- trinickel silicide (space group I4/mmm): HSE06 theoretical E_gap 0.00 eV [experiment: Ni3Si (Pm-3m): band gap 0 eV (metallic, no gap)]
- Al₂BiSbTe₄ (space group P2/m), at 2 GPa: SCAN DOS within ~0.2 eV of EF 0.449 states/eV per atom
- ordered MgSe₁.₅S₀.₅ (space group Pm): PET-MAD-S 1.6 (machine-learned potential) volume per atom 23.5 Å3/atom
- Mg3Zn4S5Se2 (space group R3m): r2SCAN formation energy -1.19 eV atom⁻¹
- Cd2Be4S3Se3 (space group P3m1): HSE06 Debye temperature derived from elastic moduli 360.6 K
- NbPd₂Al (space group P4/mmm), at 6 GPa: MACE-MPA-0 (machine-learned potential) volume per atom 14.7 Å3/atom
- HgGaI4 (space group P-1): PET-MAD-S 1.6+D3(BJ) (machine-learned potential) VRH shear modulus G 6.61 GPa, modulus of elasticity (Hill average) 16.49 GPa, Poisson's ratio (Voigt–Reuss–Hill average) 0.248
- HfSnO₄ (space group Cmmm), at 3 GPa: PBEsol volume per atom 12.1 Å3/atom
- PdPtSn₂S₈ (space group P1̄): HSE06+D3(BJ) hole effective mass mh* harmonically averaged over directions 0.509 m_0, VRH shear modulus G 34.18 GPa, modulus of elasticity (Hill average) 84.60 GPa, max. Γ phonon freq. (computed cell) 360.9 1/cm, mixing energy relative to PdSnS₄ and PtSnS₄ in the C2/m structure 0.356 meV atom⁻¹, Poisson's ratio (Voigt–Reuss–Hill average) 0.238
- ScAgSi (space group P6̄m2): r2SCAN formation energy -0.45 eV atom⁻¹
- BeAg₂SnTe₄ (space group I4̄2m): r2SCAN lattice constant a 6.087 Å, c-axis lattice parameter 13.10 Å, theoretical density 5.841 g/cc, average nearest-neighbor distance 2.598 Å, minimum distance from Ag to its nearest neighbors 2.770 Å, d_max from Ag to its first coordination shell 2.770 Å
- SrCa₂Mg₆Sb₆ (space group P3̄1m): PET-OMat-S (machine-learned potential) volume per atom 29.5 Å3/atom
- K₂BaSrI₆ (space group C2/m): r2SCAN mean interatomic distance between strontium and its 6 nearest neighbouring atoms 3.298 Å, mean interatomic distance between barium and its 6 nearest neighbouring atoms 3.441 Å
- AgBS₂ (space group I4̄2d): PBEsol hole effective mass mh* harmonically averaged over directions 0.702 m_0, VRH shear modulus G 24.68 GPa, modulus of elasticity (Hill average) 68.68 GPa, elastic stiffness coefficient c11 154.2 GPa, elastic stiffness coefficient c12 92.16 GPa, elastic stiffness coefficient c13 88.19 GPa
- RbNaAg₂Se₂ (space group P3̄m1): HSE06 theoretical Eg (direct) 0.949 eV
- CsVBr₆ (space group C2/m): HSE06 formation energy -1.07 eV atom⁻¹
- InAl₄Sb₃As₂ (space group I4̄m2): PBEsol formation energy -0.18 eV atom⁻¹
- Al₂BAs₃ (space group P3m1), (0001) plane strained biaxially by +1%: PBEsol E_strain 1.993 meV atom⁻¹, avg. in-plane stress (+ = tension) 1.623 GPa
- Heusler YPd₂Sn, at 2.5 GPa: SOGGA (remark: without LO-TO splitting) highest Γ-point phonon frequency 185 1/cm
- Ba4AsP (space group P4/mmm): PBEsol resistivity ρ at 300 K 72.9 uOhm cm
- SrCaLa₄In₂N₂ (space group I4/mmm): LDA theoretical E_gap 0.00 eV
- BaSrCaFeO6 (space group F-43m): HSE06 DOS within ~0.2 eV of EF 0.279 states/eV per atom, spin polarisation near the Fermi level -100 %, largest atomic spin magnetic moment 2.605 Bohr magnetons
- Rb₂TlInO₄ (space group P2/m): MACE-MPA-0 (machine-learned potential) softest optical mode frequency at q = 0 (negative if unstable) 65.97 1/cm
- Mg2STe (space group R3m), +3% biaxial strain in the (0001) plane: PET-MAD-S 1.6 (machine-learned potential) κl,avg (300 K) 10.50 W m-1 K-1, lattice contribution to the thermal conductivity normal to the c axis at 300 K 11.39 W m-1 K-1, phonon thermal conductivity along the c-axis at 300 K 8.710 W m-1 K-1, mean κ_lat of the monoisotopic crystal at T = 300 K 11.09 W m-1 K-1
- lanthanum indate (space group P6₃/mmc): AM05 volume per atom 15.5 Å3/atom [experiment: LaInO3 (Pnma): volume 13.97 Å³/atom (295 K, diffraction)]
- Ba2FeTaO6 (space group Fm-3m): r2SCAN+rVV10 (remark: not the ground state) largest atomic spin magnetic moment 4.087 Bohr magnetons
- MgAl₂GeO₆ (space group R3): SevenNet-0+D3(BJ) (machine-learned potential) volume per atom 9.1 Å3/atom
- ZnAl₂GeN₄ (space group Pm): MS1 volume per atom 10.9 Å3/atom
- ZrTaRh₂ (space group P4/mmm): PBEsol DOS within ~0.2 eV of EF 0.811 states/eV per atom, average band velocity magnitude at EF 3.529 10⁵ m/s, VRH shear modulus G 47.95 GPa, modulus of elasticity (Hill average) 132.7 GPa, elastic stiffness coefficient c11 213.2 GPa, elastic stiffness coefficient c12 151.8 GPa
- cubic zinc peroxide, (110) plane strained biaxially by -0.5%: PBEsol+D3 volume per atom 9.5 Å3/atom
- Pb6SSe5 (space group C2/m), -0.5% biaxial strain in the (100) plane: HSE06 theoretical Eg (direct) 0.785 eV, E_strain 0.357 meV atom⁻¹, avg. in-plane stress (+ = tension) -0.393 GPa
- Hf₂WPd (space group Cmmm): HISS volume per atom 18.2 Å3/atom